Simulation summary

PBEsol gives BaPbZr₂O₆ in Pmm2 ([010] axis strained uniaxially by +1%) a volume per atom of 15 Å^3/atom.
r²SCAN gives RbCuAlN₂ in P4̄m2 a DOS near E_F (about ±0.2 eV) of 0.132 states/eV per atom, a near-E_F spin polarization of 24.69 % and a largest local spin magnetic moment μ_spin of 0.462 Bohr magnetons.
PBE+D3(BJ) gives Mo₄SSe₇ in P3m1 (+1.6% (0001) biaxial strain, out-of-plane dimension fixed) an average nearest-neighbor distance ⟨d_NN⟩ of 2.519 Å, a minimum first-shell coordination distance d_min of Se of 2.535 Å and a longest Se bond length in the first coordination shell of 2.544 Å.
WC predicts that gamma-pentaniobium trisilicide (remark: doubtful: the average over energy may be far from the value at the Fermi level itself, and can even change the other way) has a DOS near E_F (about ±0.4 eV) of 0.706 states/eV per atom.
PET-OMAD-S+D3(BJ) (machine-learned potential) predicts that magnesium silicon nitride (MgSiN₂) in R3m (with the lattice vectors of MgGeN₂) (remark: without LO-TO splitting) has a top zone-centre optical mode of 980 cm-1. Experimentally, unstrained MgSiN2 (wurtzite-derived orthorhombic, Pna21) has a highest zone-centre phonon of 1026 cm⁻¹ (powder, Raman).
rev-vdW-DF2 predicts that h-boron nitride ((0001) biaxial strain, ε = -4.5%) has a cell length a of 2.399 Å, a unit cell dimension c of 6.532 Å, a D_calc of 2.532 g/cm3, an average nearest-neighbor distance ⟨d_NN⟩ of 1.385 Å, a minimum first-shell coordination distance d_min of B of 1.385 Å and a longest B bond length in the first coordination shell of 1.385 Å. Experimentally, unstrained BN (hexagonal, graphite-like (B12), P63/mmc) has a = 2.51, c = 6.69 Å. Experimentally, unstrained BN (hexagonal, h-BN, P63/mmc) has a density of 2.279 g/cm³ (X-ray density).
rev-vdW-DF2 predicts that lead zirconate titanate 50/50 (Pb₂ZrTiO₆) in P4mm (remark: doubtful) has an electron band mass of 1.07 m₀.
PET-OMat-S (machine-learned potential) gives AgCu₂Ga in F4̄3m a formation enthalpy of 0.0 eV atom⁻¹.